Computed values

When GeSiO4 (C2, no. 5) (+0.8% biaxial strain parallel to (001)) is calculated with DFT-LDA, the first-shell Si bond distance (max.) is 1.627 angstrom and the relative change in the (001) interplanar spacing is -0.093 %.

When zirconium disulphide (P-3m1, no. 164) is calculated with DFT (PBEsol), the theoretical direct gap Eg,dir is 1.354 eV.

We ran DFT (PBE) on Hf3Si3N8 (Imm2, no. 44) (remark: doubtful: it includes the strain energy of another functional's geometry) and found that its E_f is -1.06 eV per atom.

When LiVO2 (I41/amd, no. 141) (-2.4% [110] uniaxial strain) is calculated with MACE-MPA-0 (machine-learned potential), the cell volume per atom is 9.6 Å³/atom.

When Sr2NiCoO6 (P4/mmm, no. 123) (-1.2% biaxial strain parallel to (100)) is calculated with DFT (PBEsol), the magnetic moment is 0.36 μB per atom.

When LiNbO3-type magnesium metasilicate (-3% [0001] uniaxial strain) is calculated with DFT (PBE), the elastic strain energy is 8.373 meV atom⁻¹ and the longitudinal stress in uniaxial tension (+) or compression (−) is -9.964 GPa.

When YLuO3 (P3m1, no. 156) (-3% biaxial strain parallel to (0001)) is calculated with r2SCAN meta-GGA (remark: doubtful), the electron effective mass is 0.62 mₑ.

Experiment gives Fe (body-centered cubic, Im-3m) a bulk modulus of 164.4 GPa (300 K, energy-dispersive X-ray diffraction). When elemental iron (Fm-3m, no. 225) is calculated with PET-OMat-S (machine-learned potential), the B0 is 109 GPa.

When HfNiGeSi (Pm) (on the lattice of TiNiGeSi) is calculated with DFT (PBEsol), the density of states within about 0.2 eV of the Fermi energy is 0.478 states/eV per atom.

In the lab, unstrained Bi2Se3 (tetradymite, R-3m) shows a band gap of 0.27 eV (298 K). When rhombohedral dibismuth triselenide (+1.6% biaxial (0001) strain at constant perpendicular cell length) is calculated with DFT-LDA (remark: doubtful: the gap is so narrow that the bands may be crossed or inverted), the theoretical energy gap is 0.04 eV.

When BaMn2V2O8 (R-3, no. 148) is calculated with PBE+U, the magnetic moment is 0.00 μB per atom.

When ZnGeN2 (Pna21) is measured, the band gap is 3.4 eV (vapor-liquid-solid grown, photoluminescence). When zinc germanium dinitride (R3m, no. 160) (-1.6% biaxial strain parallel to (0001)) is calculated with PBEsol0, the theoretical direct gap Eg,dir is 1.327 eV.

When an ultrathin sheet of SnPtSe4 is calculated with DFT (PBEsol), the ionization potential is 5.45 eV.

When BaCaTi2O6 (P4mm) is calculated with DFT (PBE) (remark: doubtful), the cell length c is 8.552 angstrom.

We ran PET-OMAD-S (machine-learned potential) on SrC2N2S2 (C2/c, no. 15) (-2% biaxial strain parallel to (001)) and found that its elastic strain energy is 3.058 meV atom⁻¹ and its mean in-plane normal stress in the tension-positive convention is -1.228 GPa.

When GaN (wurtzite, P63mc) at ambient pressure is measured, the bulk modulus is 195 GPa. We ran PET-OMat-S (machine-learned potential) on gallium mononitride (P63/mmc, no. 194) (at a pressure of 10 GPa) and found that its B0 is 202 GPa.

We ran revTPSS on ZrVN2 (P4/mmm, no. 123) (+2.25% [110] uniaxial strain) and found that its theoretical energy gap is 0.00 eV.

When zinc-blende gallium monoarsenide (F-43m, no. 216) (+1.5% biaxial strain parallel to (001)) is calculated with revPBE, the elastic strain energy is 3.198 meV atom⁻¹ and the mean in-plane normal stress in the tension-positive convention is 1.397 GPa.

Experiment gives GaP0.5As0.5 (alloy, F-43m) a smallest direct gap of 2.04 eV (polycrystal, 1e+17 carriers per cm³, 300 K, electroreflectance). We ran DFT (PBE) on CuPt-ordered Ga2PAs (+2.4% [0001] uniaxial strain) and found that its theoretical direct gap Eg,dir is 0.518 eV.

When MnFeIr2O6 (C2/m, no. 12) is calculated with r2SCAN meta-GGA, the maximum site-projected spin moment is 4.450 Bohr magnetons.

When LaSc (P4/mmm) (+2% biaxial strain in the (001) plane, other dimensions held) is calculated with PET-OMat-S (machine-learned potential) (remark: without LO-TO splitting), the highest optical phonon frequency at Γ is 148 cm⁻¹.

Experiment gives ZnS (P63mc) a = 3.85, c = 6.29 Å (wurtzite) and a density of 4.09 g/cm³ (wurtzite 2H, X-ray density). We ran DFT (PBE) on wurtzite zinc monosulfide (P63mc, no. 186) and found that its a-axis length is 3.846 angstrom, its cell length c is 6.308 angstrom, its density is 4.004 g/cm^3, its mean NN distance is 2.358 angstrom, its shortest bond length from Zn to its first coordination sphere is 2.358 angstrom and its first-shell Zn bond distance (max.) is 2.362 angstrom.

When Ge2Bi2Te5 (Cm, no. 8) is calculated with DFT (PBE), the shortest bond length from Te to its first coordination sphere is 2.751 angstrom and the first-shell Te bond distance (max.) is 3.449 angstrom.

We ran DFT (PBE) on CuGa2Al3O8 (P1) and found that its cell volume per atom is 10.3 Å³/atom.

We ran DFT (PBEsol) on RuZrTiN3 (P3m1, no. 156) and found that its E_f is -1.12 eV per atom.

When Ba2Hf2N3F3 (P-4m2) is calculated with GW (G₀W₀@PBE), the theoretical direct gap Eg,dir is 3.431 eV.

We ran MACE-MPA-0 (machine-learned potential) on Mn2Au3Ni3 (P-4m2, no. 115) and found that its modulus of rigidity (Hill average) is 52.35 GPa, its polycrystalline Young's modulus (Hill) is 140.4 GPa, its elastic tensor component C11 is 183.2 GPa, its elastic tensor component C12 is 140.6 GPa, its elastic tensor component C13 is 120.3 GPa and its elastic tensor component C33 is 200.6 GPa.

We ran GFN1-xTB (tight binding) on TiSi3Ge4 (P-43m, no. 215) and found that its cell volume per atom is 23.9 Å³/atom.

We ran PET-MAD-S 1.6 (machine-learned potential) on CaPbF4 (R-3m, no. 166) (-2% biaxial strain parallel to (0001)) and found that its cell volume per atom is 15.1 Å³/atom.

We ran DFT (PBE) on ZrWO5 (Pmm2, no. 25) (at a pressure of 5 GPa) and found that its electron effective mass is 0.65 mₑ.

When BaCdOSe (Cmcm, no. 63) is calculated with DFT (PBEsol), the theoretical energy gap is 0.99 eV.

We ran DFT (PBEsol) on Ti4Nb4C5 (Cm, no. 8) (+1.2% biaxial strain parallel to (001)) and found that its a-axis length is 10.69 angstrom, its unit-cell parameter b is 6.224 angstrom, its cell length c is 6.089 angstrom, its density is 6.258 g/cm^3, its mean NN distance is 2.128 angstrom and its shortest bond length from Ti to its first coordination sphere is 2.100 angstrom.